First-principles data

Crystal & Space group & System & experiment & Method & Result \\
\hline
Fe20Ge3B6 & Fm-3m, no. 225 & - & - & DFT (r2SCAN) & V/N 10.7 A^3/atom \\
(010) Y2S3 surface & Fddd, no. 70 & - & - & the study of adsorption in HSE06+D4 (starting from r2SCAN's structures) & sulfur adsorption energy E_ads at the HSE06-D4 level -0.21 eV \\
Pt3Ag2Au4 & Cm & - & - & DFT (r2SCAN) & crystallographic density Dx 17.60 g/cm3; signed distance to the hull of all other phases (positive above) 72 meV/atom; crystal binding energy relative to isolated atoms 4.03 eV atom⁻¹; Fermi-level density of states 0.32 per eV per atom \\
Ni18SiSb17 & P-62m, no. 189 & - & - & DFT (r2SCAN) & crystallographic density Dx 8.63 g/cm3; signed distance to the hull of all other phases (positive above) 22 meV/atom; crystal binding energy relative to isolated atoms 3.91 eV atom⁻¹; Fermi-level density of states 0.43 per eV per atom \\
(111) PtTa surface & Pmma, no. 51 & - & - & DFT (PBEsol) & E_vac − EF 4.62 eV \\
Al2PBr3 & I-42d & - & - & DFT (r2SCAN) & ΔEf -1.05 eV atom⁻¹ \\
Mo11Hf3Y68La2O144 & P-1, no. 2 & - & - & hybrid DFT (HSE06) & calculated energy gap 3.59 eV \\
Nb3SbTe3Se2 & Cm, no. 8 & - & - & rev-vdW-DF2 & magnetization M 0.00 μB per atom \\
AuLa2As4 & Pm, no. 6 & - & - & DFT (r2SCAN) & crystallographic density Dx 7.40 g/cm3; signed distance to the hull of all other phases (positive above) 62 meV/atom; crystal binding energy relative to isolated atoms 4.26 eV atom⁻¹; Fermi-level density of states 0.36 per eV per atom \\
Be2MgF6 & C2, no. 5 & - & - & hybrid DFT (HSE06) & calculated energy gap 9.59 eV \\
Ta3AgBa4O12 & R-3, no. 148 & - & - & hybrid DFT (HSE06) & calculated energy gap 3.54 eV \\
Ti2Be17 & R-3m & - & - & DFT (r2SCAN) & V/N 8.8 A^3/atom \\
NiAuBi3 & P63mc & - & - & r2SCAN+rVV10 & V/N 24.4 A^3/atom \\
(110) PdFe surface & P4/mmm, no. 123 & - & - & DFT (r2SCAN) & E_vac − EF 4.73 eV \\
Mg3GeS4 & Cmmm, no. 65 & - & - & the study of doping limits (r2SCAN+rVV10, against HSE06's band edges) & p-type Fermi level limit above Ev -0.28 eV; n-type doping limit (E_CBM − EF) 1.66 eV \\
Pt7Ge & I4mm & - & - & DFT (r2SCAN) & shear modulus of elasticity 58 GPa; elastic modulus 160 GPa \\
Ba2SrO6 & C2/m, no. 12 & - & - & hybrid DFT (HSE06) & calculated direct gap Eg^dir 3.96 eV; calculated SOC-corrected band gap 3.95 eV \\
Ni3B & I-4, no. 82 & - & Ni3B (Pnma): volume = 9.48 Å³/atom (293 K, diffraction) & DFT (r2SCAN) & V/N 9.1 A^3/atom \\
Ru4TeSe7 & Pm, no. 6 & - & - & r2SCAN+rVV10 & shear modulus of elasticity 88 GPa; elastic modulus 219 GPa \\
Al16CdNi31Hf16 & I-43m, no. 217 & - & - & DFT (r2SCAN) & shear modulus of elasticity 44 GPa; elastic modulus 122 GPa \\
YHf2WRe5 & Cmcm & (112) surface & - & DFT (r2SCAN) & surface formation energy 2.92 J/m2 \\
Ga4CuCo3 & P4/mmm, no. 123 & - & - & r2SCAN+rVV10 & bulk modulus K 172 GPa \\
Ir2Sn4GeSi & P21 & - & - & DFT (LDA) & shear modulus of elasticity 45 GPa; elastic modulus 118 GPa \\
IrK3O5 & P1, no. 1 & - & - & DFT (r2SCAN) & relative mass loss Δm/m0 for the first O2 release step 4.1 % \\
WK4O5 & I4, no. 79 & - & - & DFT (r2SCAN) & shear modulus of elasticity 14 GPa; elastic modulus 36 GPa \\
MoV6Se14 & R3, no. 146 & - & - & r2SCAN+D4 & V/N 20.7 A^3/atom \\
CuCa2SbTe & P6_3/mmc, no. 194 & - & - & r2SCAN+rVV10 & ΔEf -1.24 eV atom⁻¹ \\
Ca2Co14B & P42/mnm & - & - & DFT (r2SCAN) & bulk modulus K 142 GPa \\
(10-10) hexagonal LaBr3 surface & P6_3/m, no. 176 & - & - & r2SCAN+rVV10 & surface formation energy 0.23 J/m2 \\
VAuO4 & P2_1/m, no. 11 & - & - & r2SCAN+rVV10 & shear modulus of elasticity 16 GPa; elastic modulus 42 GPa \\
chalcopyrite SnBeAs2 & - & - & - & DFT (r2SCAN) & crystallographic density Dx 5.18 g/cm3; crystal binding energy relative to isolated atoms 3.45 eV atom⁻¹ \\
Ni2Co & P6_3/mmc, no. 194 & - & - & DFT (r2SCAN) & ΔEf 0.01 eV atom⁻¹ \\